LiRhAl2 (space group #225), (110) surface, thickness t = 12.7 Å / PBEsol / surface energy: 1.50 J/m2
YScInN3 (space group #44), (010) surface, thickness t = 7.1 Å / PBE / ionization energy: 3.89 eV
Bi3SbSe2Te4 (space group Cm), (010) surface, 8.6 Å film / LDA / ionization energy: 4.70 eV
WMoSe2Te2 (space group #187), neutral Li at an interstitial site, 24-site supercell / rev-vdW-DF2 / largest shift of a host atom: 0.104 Å
PtNiSi2 (space group #26), (010) surface, thickness t = 5.8 Å / PBE / density of states within about 0.2 eV of the Fermi level: 0.631 states/eV per atom
CuPt-ordered Ga0.5Al0.5As, (11-20) surface, thickness t = 10.1 Å / LDA / electron affinity: 4.51 eV
beta-Si3N4 (space group #176), neutral Si monovacancy, in the nitrogen-rich limit, using a cell of 28 atoms / PBEsol / formation energy: 8.97 eV
ScGa2AlN4 (space group P-42m), Y substituting for Sc, 1 in 4 / PET-OMat-S+D3(BJ) (machine-learned potential) / substitution energy: 0.90 eV
Hf2InC MAX phase (space group #194), (10-10) surface, thickness t = 14.4 Å / PBE / work function: 3.67 eV
tetragonal PbTiO3 (space group #99), neutral Pb monovacancy, referenced to the elemental phases, 40 atoms per supercell, biaxial ε_∥ = +2% in (001) / r²SCAN+rVV10 / formation energy: 5.31 eV
MnPd2 (space group #62), Ti at the Mn position, 1-in-8 replacement / PBEsol / density of states within about 0.4 eV of the Fermi level: 0.530 states/eV per atom / spin polarisation near the Fermi level: -2.30 % / net spin moment of the cell: 4.214 μB / largest spin moment on one atom: 3.775 μB
Pb2SSe (space group P3m1), (11-20) surface, 5.0 Å film / PBE / calculated smallest direct gap: 1.851 eV; vs expt.: bulk PbS0.5Se0.5 (alloy, Fm-3m): band gap 0.33 eV (300 K)
Fe3CoPdNi (space group #38) / PBEsol / density: 9.341 g/cm³ / mean distance to the nearest neighbour: 2.483 Å / mean distance from Co to its 12 nearest neighbours: 2.528 Å
HfSnS2Se2 (space group #10), two-dimensional structure, 1-layer / PBE+D3(BJ) / cleavage energy: 0.36 J/m2
PtSSe, two-dimensional structure / PBEsol / lattice constant a: 3.614 Å / height between the outermost atoms: 2.519 Å
CaZn2Sb2 (space group #164), (11-20) surface, thickness t = 6.7 Å / PBE / electron affinity: 3.54 eV
ordered Hf0.75Zr0.25N (space group #47) / WC / formation energy: -1.94 eV/atom
WMo6 (space group C2/m) / PET-OMAD-S (machine-learned potential) / formation energy: 0.00 eV/atom
NbN, (11-20) film, about 9 Å thick, with Ta for the outermost Nb / PBE / calculated band gap: 0.00 eV
Pb2SnSiCl12 (space group #5) / optB86b-vdW (remark: doubtful) / hole mass (harmonic mean over directions): 3.394 m_e
orthorhombic WTe2 / PBE+D3(BJ) / lattice constant a: 3.484 Å / lattice constant b: 6.262 Å / lattice constant c: 13.64 Å; vs expt.: a = 3.477, b = 6.249, c = 14.018 Å (single crystal, 113 K, single-crystal X-ray diffraction, on the paper's own axes)
ZnNi3TiSiO8 (space group #160) / PBE+U (remark: doubtful: it includes the strain energy of another functional's geometry) / energy of mixing from Ni4TiSiO8 and Zn4TiSiO8 in the F-43m structure: 0.225 meV/atom
Al2BP3 (space group #119), neutral B monovacancy, 30-site supercell / PBE (remark: doubtful) / net spin moment of the cell: 0.000 μB / largest spin moment on one atom: 0.000 μB
cubic ZrOS, (001) surface, thickness t = 11.4 Å / PBEsol / electron affinity: 2.85 eV
ordered Ga0.5Al0.5N (space group #31), (100) surface, thickness t = 6.3 Å / PBEsol / ionization energy: 5.91 eV
LiPt (space group #187), (11-20) surface, thickness t = 6.9 Å / PBE / surface energy: 1.43 J/m2
Te2Se (space group #5) / r²SCAN+D3(BJ) / lattice constant b: 4.457 Å / lattice constant c: 5.630 Å / density: 5.921 g/cm³ / mean distance to the nearest neighbour: 2.640 Å / mean distance from Se to its 2 nearest neighbours: 2.640 Å / mean distance from Te to its 2 nearest neighbours: 2.734 Å
PbFCl-type SrFCl / HSE06@PBE / calculated widest gap near the Fermi level: 7.332 eV / calculated gap between filled and empty levels: 7.332 eV
Mn2FeNi (space group #123) / MACE-MPA-0 (machine-learned potential) / volume: 12.1 Å³/atom
TiMoCu2 (space group #31) / PET-OMat-S (machine-learned potential) / volume: 14.0 Å³/atom
FeNiB (space group Fmmm), (110) surface, 5.3 Å film / PBEsol / mean distance to the nearest neighbour: 2.037 Å / distance between the film's outermost nuclei: 4.631 Å / shortest distance between two atoms: 1.965 Å
Ru, thin (10-10)-oriented layer, t ≈ 12 Å, outermost Ru atoms replaced with Fe / PBE / density of states within about 0.2 eV of the Fermi level: 1.175 states/eV per atom / spin polarisation near the Fermi level: -14.12 % / largest spin moment on one atom: 2.629 μB